Simulation summary

## In2Cu3ScO6 (C2/m), (010) face, slab thickness = 14.8 Å
PBEsol results
CBM depth below vacuum: 3.70 eV

## ordered CuI0.25Br0.75 (P-43m)
PBEsol results
a: 5.706 Å

## hexagonal germanium oxide
HSE06@PBE results
calculated VBM–CBM gap: 5.29 eV
measured: band gap 6.6 eV (hexagonal, quartz type)

## Sn6CuAg5 (R-3)
r²SCAN results
calculated VBM–CBM gap: 0.00 eV

## ZrHf5N6 (P-62m), (10-10) face, slab thickness = 9.5 Å
PBE results
work function: 3.98 eV

## ordered Zn0.5Hg0.5S (P-4m2)
MACE-MPA-0 (machine-learned potential) results
alloy formation enthalpy from the F-43m parent compounds ZnS and HgS: 20.34 meV per atom

## Ti2CN (R-3m)
PET-MAD-S 1.6 (machine-learned potential) results
volume per atom: 9.9 Å^3/atom

## β-aluminium hydride
AM05 results
volume per atom: 11.9 Å^3/atom
measured: AlH3 (Pnnm): volume 9.52 Å³/atom (293 K, diffraction)